Simulation summary

Compound	Space group	Case	Functional	Remark	Result	experiment
tetragonal USiS(100)	P4/nmm	9.3 Å slab	PBEsol	-	surface energy per unit area 1.70 J/m2	-
rhombohedral SnGe4Se2Te3(11-20)	R3m	4.1 Å slab	HSE06	-	ionization energy 5.04 eV	-
tetragonal LaFeIn5	P4/mmm	Mg_In defect (12-fold site), 1/20 substitution	PBEsol	not the ground state	substitution energy E_sub 0.27 eV	-
tetragonal FrCdP(100)	P4/nmm	6.7 Å slab	PBEsol	-	E_vac − E_CBM 2.85 eV	-
monoclinic BaSrGeSe4	P21/m	In_Ge defect, 1/4 substitution	r2SCAN	-	lattice parameter a 7.245 Å; lattice parameter b 6.886 Å; c lattice constant 8.946 Å; mean distance between the dopant and its 4 nearest neighbours 2.557 Å; volumetric strain based on volume per atom 0.232 %	-
LiNbO3-type ZnGeO3	-	Cd_Zn defect, 1/8 substitution	PET-OMAD-S (machine-learned potential)	-	substitution energy E_sub 1.18 eV	-
orthorhombic Ba2STe	Pmmn	-	PBEsol	-	bulk elastic modulus 38 GPa	-
cubic HfZrTa4	F-43m	Hf_Zr⁰ defect, vs. pure elements, 24 atoms/cell	BEEF-vdW	doubtful: it includes the strain energy of another functional's geometry	energy of formation 0.01 eV	-
tetragonal Zn4O3S(100)	I-42m	9.6 Å slab	vdW-DF2	-	E_vac − E_CBM 4.99 eV	-
Mg14NbGa	P-6m2	neutral Mg vacancy (next to 12 Mg), 32-atom cell, from the pure elements	SevenNet-l3i5 (machine-learned potential)	-	energy of formation 0.37 eV	-
tetragonal RhAl5	I4/mcm	Va_Al⁰ defect (9-fold site), supercell size: 48 atoms	LDA	-	mean density of states in a window of roughly ±0.4 eV centred on EF 0.341 states/eV per atom	-
cubic MgIrNiGa	F-43m	-	r2SCAN	-	lattice parameter a 5.989 Å	-
triclinic Cu3Nb2O8	P-1	W_Nb defect, 1/4 substitution	r2SCAN	not the ground state	total spin magnetic moment of the cell 5 Bohr magnetons; max. atomic spin moment ms 0.664 Bohr magnetons	-
monoclinic Sc2Co2Si	C2/m	Va_Co⁰ defect, vs. pure elements, 35 atoms/cell	N12	doubtful: it includes the strain energy of another functional's geometry	energy of formation 1.85 eV	-
rhombohedral GaS	R-3m	Ir_Ga defect, 1/14 substitution	TPSS	-	total spin magnetic moment of the cell 2 Bohr magnetons; max. atomic spin moment ms 1.006 Bohr magnetons	-
tetragonal CaPd4Sn2	I4/mcm	Cu_Pd defect, 1/16 substitution	r2SCAN+D3(BJ)-ATM	-	mean density of states in a window of roughly ±0.4 eV centred on EF 0.378 states/eV per atom	-
orthorhombic YGe3(110)	Cmcm	7.8 Å slab	r2SCAN	-	mean distance to the closest neighbouring atom 2.581 Å; separation of the film's two opposite outermost atomic planes 6.780 Å; shortest interatomic distance d_min 2.450 Å	-
rhombohedral FeCoPtNi(11-20)	R3m	3.9 Å slab	PBEsol	-	surface energy per unit area 2.41 J/m2	-
tetragonal ZrTiNi2Ge2	P-4m2	-	HSE06	-	Debye temperature ΘD from the average sound velocity 475.5 K	-
monoclinic NbSn2TeS3Se2	Cm	-	r2SCAN+D3(BJ)	-	mean density of states in a window of roughly ±0.4 eV centred on EF 0.252 states/eV per atom; formation energy referenced to the C2/m phases of NbSn2S4Se2 and NbSn2Te4Se2 0.125 meV atom⁻¹	-
rhombohedral KZrTe2	R3m	Br_Te defect (site 2 of 2), 1/14 substitution	PBEsol	doubtful: the cells may differ in a second way, such as a distortion that only some of them made, so their differences needn't come from the stated change	mean density of states in a window of roughly ±0.4 eV centred on EF 0.448 states/eV per atom	-
orthorhombic Ca2HfO4	Pbam	Bi_Hf defect, 1/4 substitution	OFR2	doubtful: it includes the strain energy of another functional's geometry	substitution energy E_sub 8.15 eV	-
BaSi2	P4332	Mg substituting for Si, 1 in 16	HISS	-	calculated maximum bandgap in the neighbourhood of the Fermi energy 0.333 eV; calculated gap between the highest occupied and lowest unoccupied levels 0.333 eV	undoped BaSi2 (Pnma): band gap 1.24 eV (diffuse reflectance)
triclinic MgZn3Cd2S4Se2	P1	-	r2SCAN	-	electron effective mass 0.18 m_0	-
tetragonal Hf2Ti2BiSb(100)	I4mm	5.9 Å slab	HISS	doubtful: the cells may differ in a second way, such as a distortion that only some of them made, so their differences needn't come from the stated change	work function 3.98 eV	-
monoclinic SrCuBiS3	P21/m	-	r2SCAN	-	volume 23.7 Å³ per atom	-
tetragonal HfTa3WC5(110)	I4mm	8.9 Å slab	r2SCAN	-	work function 3.51 eV	-
UHg2	P6/mmm	(10-10) surface, 17.6 Å film	PBEsol	-	calculated bandgap 0.00 eV	-
Co2AgCu	R3m	(11-20) surface, 5.2 Å film	HSE06	doubtful: it includes the strain energy of another functional's geometry	surface energy per unit area 1.19 J/m2	-
rhombohedral Ba2Pd6SiAs	R-3m	-	LDA	-	mean density of states in a window of roughly ±0.2 eV centred on EF 0.410 states/eV per atom	-
tetragonal CrPt12Sn3	P4/mmm	Co_Pt defect (site 2 of 5), 1/24 substitution	PBEsol	-	mean density of states in a window of roughly ±0.4 eV centred on EF 0.713 states/eV per atom; electron spin polarization in an energy window around EF 27.99 %; total spin magnetic moment of the cell 6.67 Bohr magnetons; max. atomic spin moment ms 2.751 Bohr magnetons	-
orthorhombic CuGa2AsSe2(100)	Cmc21	11.9 Å slab	PBEsol+D3(BJ)	doubtful: it includes the strain energy of another functional's geometry	surface energy per unit area 0.65 J/m2	-